Calculated properties

[DFT (LDA)] (11-20)-oriented rhombohedral Al2CS surface [R3m, no. 160], 6.9 Å slab: electron affinity χ = 3.85 eV
[r2SCAN+D3(BJ)] trigonal VWS2Se2 [P3m1, no. 156]: E_form = -0.88 eV per atom
[DFT-r2SCAN] monoclinic SnBaS2 [P21/c, no. 14]: average distance between Sn and its 3 nearest neighbours = 2.580 Å
[DFT-PBE] hexagonal Mo3WN4 [P-6m2, no. 187], neutral molybdenum vacancy (site 1 of 2), relative to the pure elements, supercell of 32 atoms (remark: doubtful: it includes the strain energy of another functional's geometry): ΔE_f = 0.59 eV
[DFT-PBE] (010)-oriented monoclinic NbHf5C6 surface [C2/m, no. 12], 4.9 Å slab: average DOS within approximately ±0.2 eV of the Fermi level = 0.486 states/eV per atom
[DFT-PBEsol] BiSb3Se2S4, two-dimensional crystal: electron affinity χ = 5.18 eV
[DFT-PBEsol] tetragonal ZrTaN [P4/nmm, no. 129]: E_form = -0.88 eV per atom
[DFT-HSE06] GeSi5 [P-3m1]: calculated maximum bandgap in the neighbourhood of the Fermi energy = 1.185 eV, calculated HOMO-LUMO energy gap ΔE_HL = 1.185 eV
[MACE-MPA-0 (machine-learned potential)] rhombohedral MnTi2B6 [R-3m, no. 166]: v_t (polycrystal) = 6.731 km/s, Debye temperature Θ_D from the average sound velocity = 1093 K
[HSE06@PBE] MgS [P63mc], (10-10) surface, 7.0 Å film: calculated band gap = 3.78 eV
[DFT-PBEsol] TiSiO4 [Cmmm], (010) surface, 12.6 Å film: electron affinity χ = 6.61 eV
[r2SCAN+D4] 2H-InSe [P63/mmc, no. 194], neutral interstitial selenium, biaxially strained by -4.5% in the (0001) plane, supercell of 32 atoms, indium-rich (remark: doubtful: it includes the strain energy of another functional's geometry): ΔE_f = 1.62 eV
[rev-vdW-DF2] trigonal HfTiSe4 [P-3m1, no. 164], bismuth-for-hafnium substitution, site fraction 1/4 (remark: doubtful): cell parameter along the c axis = 12.03 Å, relative variation of the volume per atom = 2.899 %
[DFT (LDA)] Ni [Fm-3m], (001) surface, 15.8 Å film: work function Φ = 4.98 eV [lab value: work function 5.22 eV ((001) face)]
[PET-OMAD-S (machine-learned potential)] LaIn3 [Pm-3m], (111) surface, 8.1 Å film: surface energy γ = 0.65 J/m²
[DFT-PBEsol] VCr2O6 [P42/mnm], (001) surface, 12.8 Å film: max. atomic spin moment m_s = 2.176 μ_B
[SevenNet-l3i5 (machine-learned potential)] monoclinic ScLuSi2O7 [C2, no. 5], neutral oxygen vacancy (site 3 of 4), relative to the pure elements, supercell of 33 atoms: ΔE_f = 5.84 eV
[HSEsol] (11-20)-oriented w-BN surface, 12.8 Å slab: calculated min. direct gap = 5.679 eV [lab value: BN (hexagonal (layered), P63/mmc): smallest direct gap 6.42 eV (film, 300 K, photocurrent excitation spectroscopy)]
[DFT-PBEsol] monoclinic ZnMg6O7 [C2/m, no. 12], neutral zinc-on-magnesium antisite defect (site 2 of 3), 42-atom supercell: average displacement of first-nearest-neighbor atoms away from the defect site = 0.027 Å, largest displacement magnitude among host-lattice atoms = 0.029 Å
[DFT-PBEsol] VMnSi4 [C2/m], (100) surface, 7.5 Å film (remark: doubtful): nearest-neighbor distance averaged over all atoms = 2.431 Å, z_max − z_min of the slab's atomic positions = 6.295 Å, shortest interatomic distance d_min = 2.349 Å
[WC] rock-salt PbTe [Fm-3m], (110) surface, 11.6 Å film (remark: doubtful: it includes the strain energy of another functional's geometry): surface energy γ = 0.44 J/m²
[DFT-r2SCAN] (010)-oriented orthorhombic Pd2CoHf3Ge3 surface [Amm2, no. 38], 5.9 Å slab: average DOS within approximately ±0.2 eV of the Fermi level = 0.681 states/eV per atom
[PBE+D3(BJ)] rhombohedral GaInSe3 [R3m, no. 160]: unit-cell parameter a = 3.934 Å, cell parameter along the c axis = 28.44 Å, crystal density = 5.507 g cm⁻³, nearest-neighbor distance averaged over all atoms = 2.514 Å, average layer spacing d_avg = 9.479 Å
[PBE0] tetragonal Cd2SeS [P-4m2, no. 115]: calculated band gap = 2.40 eV